[GGA-PBEsol] nickel orthosilicate (space group Fd3̄m): energy of formation = -1.6 eV per atom [measured: formation enthalpy = -1390 kJ/mol, or -2.058 eV/atom (powder, 298.15 K)]